Simulation summary

α-TeVO4 [P21/c] (+1.5% uniaxial strain along [100]) was studied in DFT-PBE, where its length of lattice vector a equals 5.199 Å, its unit-cell edge length b equals 4.992 Å, its cell length c equals 12.74 Å, its calculated density equals 5.090 g cm⁻³, its mean nearest-neighbour (NN) spacing equals 1.864 Å and its shortest V–neighbor distance in the first coordination shell equals 1.716 Å. Experiment gives TeVO4 (P21/c) a = 5.099, b = 4.934, c = 12.672 Å (crystal structure determination, on the paper's own axes).

Within DFT-PBE, Hf2Ti2CN3 [R-3m] (+1.5% uniaxial strain along [0001]) is found to have a length of lattice vector a of 3.139 Å, a cell length c of 30.90 Å, a calculated density of 9.573 g cm⁻³, a mean nearest-neighbour (NN) spacing of 2.210 Å, a shortest Ti–neighbor distance in the first coordination shell of 2.157 Å and a d_max from Ti to its first coordination shell of 2.212 Å.

Within DFT-PBE, rock-salt HfN [Fm-3m] is found to have a length of lattice vector a of 4.544 Å, a calculated density of 13.63 g cm⁻³, a mean nearest-neighbour (NN) spacing of 2.272 Å and a shortest distance between hafnium and a neighbouring atom of 2.272 Å. Experiment gives it a = 4.518 Å (diffraction) and a density of 14 g/cm³ (theoretical density).

orthorhombic CoMgMnNd6 [Immm] was studied in DFT-PBE, where its length of lattice vector a equals 9.614 Å, its unit-cell edge length b equals 9.960 Å and its cell length c equals 10.75 Å.

Within DFT-PBE, orthorhombic Ge2NiPt [Pmn21] (+1% axial strain in the [001] direction) is found to have a length of lattice vector a of 3.638 Å, a unit-cell edge length b of 5.561 Å, a cell length c of 6.124 Å, a calculated density of 10.70 g cm⁻³, a mean nearest-neighbour (NN) spacing of 2.453 Å and a shortest Ge–neighbor distance in the first coordination shell of 2.439 Å.

Within r2SCAN+D3(BJ), orthorhombic AlB3N4 [Imm2] is found to have a length of lattice vector a of 2.629 Å, a unit-cell edge length b of 13.44 Å, a cell length c of 4.685 Å, a calculated density of 2.317 g cm⁻³, a mean nearest-neighbour (NN) spacing of 1.494 Å and a shortest Al–neighbor distance in the first coordination shell of 1.650 Å.

Within DFT-PBE, monoclinic CdMg3O6Zn2 [Cm] (biaxial ε_∥ = +1%, (001) plane) is found to have a length of lattice vector a of 12.28 Å, a unit-cell edge length b of 3.379 Å, a cell length c of 7.827 Å, a calculated density of 4.351 g cm⁻³, a mean nearest-neighbour (NN) spacing of 2.014 Å and a shortest O–neighbor distance in the first coordination shell of 1.965 Å.

orthorhombic ordered KTa0.5Nb0.5O3 [Amm2] (biaxial ε_∥ = +1.5%, (001) plane) was studied in DFT-PBEsol, where its length of lattice vector a equals 4.041 Å, its unit-cell edge length b equals 8.084 Å, its cell length c equals 7.947 Å, its calculated density equals 5.731 g cm⁻³, its mean nearest-neighbour (NN) spacing equals 2.152 Å and its shortest Nb–neighbor distance in the first coordination shell equals 1.945 Å.